DFT results

alpha-PbO2-type GeO₂ by GLLB-SC => calculated band gap 3.26 eV; vs experimental value: GeO2 (rutile, P42/mnm): band gap = 4.68 eV (10 K, optical absorption)